First-principles data

InPd₃ (No. 194), (101̄0) facet, film thickness 9.8 Å
functional: DFT-HSE06
remark: doubtful: it includes the strain energy of another functional's geometry
surface energy: 1.18 J m-2

HgCd₄S₄Te (No. 8)
functional: DFT-PBEsol
remark: without LO-TO splitting
maximum zone-center phonon frequency (no LO-TO splitting): 286 cm^-1

Nb₂TaO₆ (No. 136), (001) facet, film thickness 8.7 Å
functional: DFT-HSE06
calculated band gap Eg: 0.00 eV

In₃CuAgAu (No. 12), (110) facet, film thickness 14.1 Å
functional: vdW-DF-cx
work function: 4.09 eV

InY₄Se₂S (No. 139)
functional: DFT (LDA)
density of states within about 0.4 eV of the Fermi energy: 0.300 states/eV per atom
ΔE_mix vs. I4/mmm Y₄InSe₃ and I4/mmm Y₄InS₃: 1.933 meV per atom

TlNaO (No. 59), Pb dopant on a Tl site (PbTl), 1 of 8 replaced
functional: DFT-HSE06
calculated largest spacing between adjacent energy levels near the Fermi level: 0.925 eV
calculated HOMO-LUMO gap: 0.000 eV
cell spin magnetic moment: 1 μ_B
highest spin magnetic moment among all atomic sites: 0.057 μ_B

ZnCu₂Y (No. 62), (100) facet, film thickness 6.8 Å
functional: HSE12+SOC
remark: doubtful: it includes the strain energy of another functional's geometry
surface energy: 1.38 J m-2

CaPd2GaGe (P4/nmm)
functional: PET-OMAD-S (machine-learned potential)
bulk elastic modulus: 91 GPa

MoW₂Se₄Te₂ (No. 8)
functional: PET-OMAD-S+D3(BJ) (machine-learned potential)
average volume per atom: 20.1 A^3/atom

PtTa (No. 51)
functional: DFT-r2SCAN
a-axis lattice constant: 13.90 Å
lattice constant b: 2.804 Å
c lattice constant: 4.972 Å
calculated density: 19.34 g/cc
average nearest-neighbour interatomic distance: 2.792 Å
closest atom–atom distance: 2.769 Å

MnCaF₆ (No. 12), (100) facet, film thickness 11.7 Å
functional: DFT-HSE06
surface energy: 0.30 J m-2

NiBiF₆ (No. 148), Mn dopant on a Ni site (MnNi), 1 of 4 replaced
functional: DFT-r2SCAN
density of states within about 0.4 eV of the Fermi energy: 0.365 states/eV per atom
DOS spin polarization near EF: -19.52 %

ZnAgYLa (No. 99), (110) facet, film thickness 7.7 Å
functional: DFT-r2SCAN
work function: 3.20 eV

GaCr₂C (No. 160), (112̄0) facet, film thickness 4.2 Å
functional: PET-OMat-S (machine-learned potential)
surface energy: 2.39 J m-2

SnLu₄GeTe₂ (No. 82)
functional: DFT-HSE06
calculated density: 6.240 g/cc
average nearest-neighbour interatomic distance: 2.822 Å
a-axis lattice constant: 6.664 Å
c lattice constant: 13.74 Å
mean interatomic distance between germanium and its 4 nearest neighbouring atoms: 2.723 Å
mean interatomic distance between tin and its 4 nearest neighbouring atoms: 2.906 Å

AlInSr₆ (No. 139), (100) facet, film thickness 14.3 Å
functional: PET-OMat-S (machine-learned potential)
surface energy: 0.33 J m-2

Ti2GeO6 (P42/mnm), Sb substituting for Ti, 1 in 8
functional: DFT-HSE06
calculated largest spacing between adjacent energy levels near the Fermi level: 2.499 eV
calculated HOMO-LUMO gap: 0.183 eV
highest spin magnetic moment among all atomic sites: 0.411 μ_B

Ta₃O₇F (No. 65), (010) facet, film thickness 16.0 Å
functional: DFT-PBEsol
ionization potential: 5.60 eV

IrGe (No. 62), (100) facet, film thickness 13.9 Å
functional: SOGGA
density of states within about 0.2 eV of the Fermi energy: 0.555 states/eV per atom

Bi₂MgO₆ (No. 136)
functional: vdW-DF3-opt1
calculated largest spacing between adjacent energy levels near the Fermi level: 2.066 eV
lab value: band gap 1.66 eV (trirutile, powder, UV-Vis diffuse reflectance)

Zr₂Hf₂C₃O (No. 166), S dopant on an O site (SO), 1 of 4 replaced
functional: DFT-HSE06
density of states within about 0.4 eV of the Fermi energy: 0.257 states/eV per atom

Au₃Cu₉Pd₂ (No. 139)
functional: optPBE-vdW
density of states within about 0.4 eV of the Fermi energy: 0.297 states/eV per atom

In₄Au₃Sb₂ (No. 156), Ni dopant on an Au site (NiAu) (next to 7 In and 1 Sb), 1 of 12 replaced
functional: r2SCAN+rVV10
density of states within about 0.4 eV of the Fermi energy: 0.331 states/eV per atom

ScYMg (No. 129), (001) facet, film thickness 13.8 Å
functional: WC
work function: 2.07 eV

AuAgSr₂O₄ (No. 12), Na dopant on a Sr site (NaSr), 1 of 6 replaced
functional: MACE-MPA-0 (machine-learned potential)
substitutional energy: 3.21 eV

SnNiBaGe₂ (No. 107), (100) facet, film thickness 9.1 Å
functional: BEEF-vdW
remark: doubtful: it includes the strain energy of another functional's geometry
surface energy: 0.60 J m-2

Na₂KSbCl₆ (No. 146), Rb dopant on a Na site (RbNa) (site 1 of 2), 1 of 8 replaced
functional: DFT-r2SCAN
remark: doubtful: it includes the strain energy of another functional's geometry
substitutional energy: -0.01 eV

HfTiSe3Te (Pm), neutral Se vacancy (site 2 of 3), 24-atom cell
functional: DFT-r2SCAN
density of states within about 0.4 eV of the Fermi energy: 0.484 states/eV per atom

Pt₄PdMn (No. 12)
functional: PET-OMat-S (machine-learned potential)
remark: not the ground state
average volume per atom: 15.2 A^3/atom

TiNb₂Se₆, P dopant on a Se site (PSe) (next to 1 Nb and 2 Ti) in a sheet, 1 of 18 replaced
functional: vdW-DF-C09
density of states within about 0.4 eV of the Fermi energy: 0.493 states/eV per atom

Sr2ZnSb2 (Ibam)
functional: DFT-HSE06
a-axis lattice constant: 6.943 Å
lattice constant b: 13.61 Å
c lattice constant: 6.784 Å
calculated density: 5.015 g/cc
average nearest-neighbour interatomic distance: 2.957 Å
mean interatomic distance between antimony and its 2 nearest neighbouring atoms: 2.755 Å

AgSc₃CdMg (No. 139)
functional: MACE-MPA-0 (machine-learned potential)
transverse wave speed cT in a polycrystalline solid: 2.518 km s⁻¹
Debye temperature from elastic constants: 299.2 K